First-principles data

HSE gives Hf5Sn2Te3Se9 (Cm, monoclinic) a computed E_g^dir of 0.98 eV.
HSE gives PbLuCuSe3 (Cmcm) a computed E_g^dir of 2.15 eV, a density of 7.97 g cm⁻³ and an energy relative to competing phases of 1 meV/atom. Experimentally, PbLuCuSe3 (orthorhombic) has a density of 8.09 g/cm³ (calculated from X-ray cell).
HSE predicts that LiCON (Pca21, orthorhombic) has a computed E_g^dir of 7.96 eV.
PBE0 predicts that BaWO4 (P21, monoclinic) has a computed E_g^dir of 5.20 eV and a density of 7.02 g cm⁻³. Experimentally, BaWO4 (tetragonal, I41/a) has a density of 6.35 g/cm³.
HSE predicts that TlSnI3 (Cmcm, orthorhombic) has a computed E_g^dir of 2.21 eV.
r²SCAN+U gives CaFe2TeF4 (R-3m, rhombohedral) a computed E_g^dir of 1.48 eV.
HSE predicts that Ca2PI (R-3m, rhombohedral) has a computed E_g^dir of 2.68 eV.
HSE predicts that RbFeTe2 (I-4m2, tetragonal) has a computed E_g^dir of 1.14 eV and a density of 4.79 g cm⁻³.
GGA-PBE predicts that AgBaPrSe3 (Cmcm, orthorhombic) (remark: 4f levels left out) has a computed E_g^dir of 1.55 eV.
r²SCAN+rVV10 predicts that K4AgInTe4 (I222) has a computed E_g^dir of 1.95 eV.
HSE gives K4SnSb2F14 (P-1) a computed E_g^dir of 5.73 eV.
HSE06+D3 gives InTaOBr4 (C2, monoclinic) a computed E_g^dir of 1.92 eV, a density of 5.74 g cm⁻³ and an energy relative to competing phases of 31 meV/atom.
HSE predicts that CsPaTe3 (Pm-3m) has a computed E_g^dir of 0.91 eV.
HSE gives TlCuTe (Pnma, orthorhombic) a computed E_g^dir of 1.36 eV.
HSE predicts that ScMoF6 (Fm-3m, cubic) has a computed E_g^dir of 4.08 eV.
r²SCAN0 predicts that Cs2LiAlF6 (Fm-3m, cubic) has a computed E_g^dir of 10.84 eV, a density of 4.56 g cm⁻³ and an energy relative to competing phases of 83 meV/atom.
r²SCANh gives Sr2CuO2Br (R-3m, rhombohedral) a computed E_g^dir of 3.83 eV, a density of 4.37 g cm⁻³ and an energy relative to competing phases of -14 meV/atom.
r²SCAN predicts that Hg2Nb2O7 (Fd-3m) has a computed E_g^dir of 1.54 eV.
HSE predicts that kesterite Cu2ZnGeSe4 has a computed E_g^dir of 1.16 eV and a density of 5.45 g cm⁻³. As measured, it has a band gap of 1.38 eV (powder, diffuse reflectance). As measured, Cu2ZnGeSe4 (tetragonal) has a density of 5.5 g/cm³ (experimental).
r²SCAN+rVV10 gives Zr2I3Br (P21/m) a computed E_g^dir of 0.31 eV.
GGA-PBE gives FeZrOF5 (Cmcm, orthorhombic) a computed E_g^dir of 1.61 eV.
HSE predicts that Cs2NaTlF6 (Fm-3m, cubic) has a computed E_g^dir of 5.70 eV, a computed band gap with SOC of 5.68 eV, a density of 5.39 g cm⁻³ and an energy relative to competing phases of -28 meV/atom.
HSE gives Ti5Se4S2Cl8 (P-1, triclinic) a computed E_g^dir of 0.82 eV.
HSE gives CsSiO2(OH) (Cc, monoclinic) a computed E_g^dir of 6.54 eV.
HSE predicts that dolomite-type MgCd(CO3)2 (R-3) has a computed E_g^dir of 6.51 eV.
HSE gives HgThSe2 (R-3m, rhombohedral) a computed E_g^dir of 2.19 eV.
GGA-PBE gives Rb2MnI6 (Fm-3m, cubic) a computed E_g^dir of 0.31 eV.
HSE gives Rb2AgTmCl6 (Fm-3m, cubic) (remark: 4f levels left out) a computed E_g^dir of 5.77 eV.
r²SCAN+D4 gives Ge2S3Br2 (P-3, trigonal) a computed E_g^dir of 2.95 eV.
HSE predicts that TlAlSe2 (I4/mcm, tetragonal) has a computed E_g^dir of 1.02 eV.
r²SCAN+U predicts that Na5Mn3O8 (P1, triclinic) has a computed E_g^dir of 1.48 eV.
HSE gives LiVN2 (Pna21, orthorhombic) a computed E_g^dir of 2.68 eV.